Calculated properties

cubic SnS2 [Fd-3m, cubic], (001) face, t_film = 7.8 Å / PBEsol / EA 5.0 eV [lab value: SnS2 (2H polytype, hexagonal layered, P-3m1): electron affinity = 4.16 eV (single crystal, (001) face, 300 K, IPES and XPS secondary electron cut-off)]
monoclinic ordered In0.75Ga0.25P0.5As0.5 [Cm, monoclinic], (010) face, t_film = 8.3 Å / PBEsol / EA 3.9 eV
rhombohedral BiYSSe2 [R3m, rhombohedral], nanosheet, number of layers: 3 / optB86b-vdW (remark: doubtful: the smearing may have much effect on the result) / EA 4.4 eV
orthorhombic Ga2InAs3 [Imm2, orthorhombic], (100) face, t_film = 8.1 Å / PBE0@PBE / EA 3.3 eV
ZnI2, Se substituting for I in a sheet, 1 in 24 / LDA / EA 5.6 eV
BiSbSeTe2 [P2/m], sheet, 2 layers / r2SCAN / EA 4.4 eV
tetragonal ordered Ge0.5SiSn0.5C [I-4m2, tetragonal], (100) face, t_film = 3.5 Å / PBEsol / EA 3.6 eV
zinc-blende ZnS [F-43m], (110) surface, 17.1 Å film / RPBE / EA 3.4 eV [lab value: electron affinity = 3.8 eV ((110) face, photoemission ionisation energy minus band gap)]
trigonal ordered Hg0.5Zn0.5S [P3m1, trigonal], (11-20) face, t_film = 3.9 Å / HSE06@PBE / EA 3.6 eV
Li5NCl2 [R-3m], (11-20) surface, 9.0 Å film / HSE06 / EA 1.6 eV
orthorhombic Zn2HgSe3 [Imm2, orthorhombic], (100) face, t_film = 4.1 Å / PBEsol / EA 3.8 eV
zinc-blende Si0.5Ge0.5, (110) face, 15.9 Å layer with hydrogen surface passivation / PBEsol / EA 3.6 eV
orthorhombic ZnSb, (010) face, t_film = 11.5 Å / PBEsol / EA 4.1 eV
monoclinic SnTiSe4 [P21/m, monoclinic], nanosheet, number of layers: 2 / r²SCAN+rVV10 / EA 5.5 eV
orthorhombic CdCaS2O8 [Amm2, orthorhombic], (010) face, t_film = 10.4 Å / revPBE+D3(BJ) / EA 3.6 eV
HfO2, (100) surface slab, t ≈ 8 Å, outermost O atoms replaced with S / HSE06@PBE / EA 4.6 eV